- orthorhombic La2NiPdMn2Ge4 (space group C222): LDA (remark: doubtful: it includes the strain energy of another functional's geometry) E_f -0.58 eV/atom
- tetragonal In2BP3 (space group I-4m2), +3% strain along [001], no Poisson relaxation: GGA-PBEsol calculated band-gap energy 0.25 eV
- rhombohedral Zr3N (space group R-3c): rSCAN calculated band-gap energy 0.00 eV
- Cu3Au-type Pt3In, uniaxial [001] strain of +3.6%: HSE density of states within about 0.2 eV of the Fermi energy 0.608 states/eV per atom, avg. Fermi velocity vF 4.760 10⁵ m/s, uniaxial stress (tension positive) 5.578 GPa
- trigonal In2Al2NSb3 (space group P3m1): SCAN+rVV10 E_f 0.08 eV/atom
- trigonal Mg2Y3Sn (space group P-3m1): GGA-PBEsol volume per atom 25.8 Å³ per atom
- orthorhombic CaZrO3 (space group Pnma): GGA-PBEsol calculated minimum direct band gap 4.016 eV
- tetragonal LuCo2BGe (space group I4mm): MS2 (remark: doubtful: it includes the strain energy of another functional's geometry) E_f -0.54 eV/atom
- ZnMg3SeTe3 (space group Pmm2): r2SCAN+D4 volume per atom 30.2 Å³ per atom
- trigonal PtAu2Cu9 (space group P-3m1): BLYP E_f -0.09 eV/atom
- monoclinic NbAs2 (space group C2/m), biaxially strained by -1.5% in the (100) plane: HISS+SOC volume per atom 17.3 Å³ per atom [experimental value: unstrained NbAs2 (C2/m): volume 18.01 Å³/atom (295 K, diffraction)]
- Ba3As2P (space group P-62m): r²SCAN lowest zone-center optical phonon frequency (negative if imaginary) 70.46 cm⁻¹, directionally averaged lattice thermal conductivity κL at 300 K 2.411 W/mK, κL perpendicular to c at 300 K 2.403 W/mK, lattice thermal conductivity in the c direction at 300 K 2.425 W/mK, mean κ_lat of the monoisotopic crystal at T = 300 K 2.417 W/mK
- trigonal Nb3VP4 (space group P3m1): HSE calculated band-gap energy 0.00 eV
- CaMn2As2 (space group P-3m1): GGA-PBEsol (remark: not the ground state) E_f -0.46 eV/atom
- tetragonal MgHf2Sn (space group P4/mmm): PET-OMAD-S (machine-learned potential) incompressibility 88 GPa
- cubic WMnCrAl (space group F-43m): GGA-PBEsol C12 176.7 GPa, C44 144.1 GPa, highest spin magnetic moment among all atomic sites 1.217 μB, Poisson's ratio (Voigt–Reuss–Hill average) 0.284, polycrystalline longitudinal elastic wave velocity vl 6.203 km s⁻¹, transverse elastic wave velocity in the polycrystal 3.406 km s⁻¹